| Formula | Symmetry | System | Method | Remark | Formation energy [eV per atom] | experiment |
|---|---|---|---|---|---|---|
| Ga$_{6}$P$_{3}$As$_{2}$Sb | P3m1, no. 156 | - | DFT-r2SCAN | - | -0.40 | - |
| orthorhombic tridymite (SiO$_{2}$) | C222$_{1}$, no. 20 | - | MACE-MPA-0 (machine-learned potential) | - | -2.98 | SiO2 (alpha, P3121): formation enthalpy = -910.94 kJ/mol, or -3.1471 eV/atom (298 K) |
| α-GaGeTe | - | - | r2SCAN+D3(BJ) | doubtful: it includes the strain energy of another functional's geometry | -0.28 | - |
| AgAsO$_{2}$ | C2, no. 5 | - | SevenNet-l3i5+D3(BJ) (machine-learned potential) | - | -0.77 | - |
| MgSiO3 | C2/m | - | DFT-PBE | - | -2.57 | MgSiO3 (enstatite, Pbca): formation enthalpy = -1547.8 kJ/mol, or -3.2084 eV/atom (298 K) |
| ReNa$_{2}$IBr$_{5}$ | - | sheet | MACE-MPA-0 (machine-learned potential) | - | -0.98 | - |
| Ti2Mo2CN | Imm2 | - | SevenNet-0 (machine-learned potential) | - | -0.79 | - |
| 2H-WS$_{2}$ | - | - | SevenNet-l3i5 (machine-learned potential) | doubtful: it includes the strain energy of another functional's geometry | -0.83 | formation enthalpy = -259.4 kJ/mol (C7, 298.15 K) |
| Zr$_{2}$HfN$_{3}$ | I4/mmm, no. 139 | - | MACE-MPA-0 (machine-learned potential) | - | -1.77 | - |
| IrRu | P$\bar{6}$m2, no. 187 | - | DFT-PBEsol | - | -0.04 | - |
| RbCs$_{4}$F$_{5}$ | C2/m, no. 12 | - | PET-MAD-S 1.6 (machine-learned potential) | - | -2.88 | - |
| InGaAlAs3 | P3m1 | - | PBEsol+D3 | doubtful: it includes the strain energy of another functional's geometry | -0.27 | - |
| Ag$_{3}$Co | Pm$\bar{3}$m, no. 221 | - | DFT-PBEsol | not the ground state | 0.38 | - |
| Mn$_{4}$NbTi | P6$_{3}$mc, no. 186 | - | DFT-PBEsol | doubtful: it includes the strain energy of another functional's geometry | -0.21 | - |
| Bi$_{2}$HgSrBa | Ima2, no. 46 | - | revTPSS | doubtful: it includes the strain energy of another functional's geometry | -0.73 | - |
| CaZrS3 | Pnma | - | DFT-r2SCAN | doubtful: it includes the strain energy of another functional's geometry | -2.04 | - |
| BNbS$_{4}$ | I4$_{1}$/amd, no. 141 | - | DFT-PBEsol | - | -0.64 | - |
| orthorhombic PtGe | - | - | DFT-PBE | - | -0.45 | formation enthalpy = -90.79 kJ/mol (direct synthesis calorimetry) |
| PbSO$_{3}$ | Pnma, no. 62 | - | MS2 | doubtful: it includes the strain energy of another functional's geometry | -1.25 | formation enthalpy = -657 kJ/mol (298.15 K) |
| Ga2Al2Se5S | Cm | - | DFT-PBE | doubtful: it includes the strain energy of another functional's geometry | -0.64 | - |
| TaSnS2Se2 | Pm | - | r2SCAN+D3(BJ) | - | -0.76 | - |
| CdSeO$_{3}$ | Pnma, no. 62 | - | DFT-r2SCAN | doubtful: it includes the strain energy of another functional's geometry | -1.14 | CdSeO3 (phase not stated): formation enthalpy = -137.5 kcal/mol (298 K) |
| Sn$_{3}$Ge$_{3}$Se$_{3}$TeS$_{2}$ | Amm2, no. 38 | - | DFT-r2SCAN | doubtful: it includes the strain energy of another functional's geometry | -0.21 | - |
| Ga2TeSe | P63mc | - | r2SCAN+D3(BJ) | doubtful: it includes the strain energy of another functional's geometry | -0.52 | - |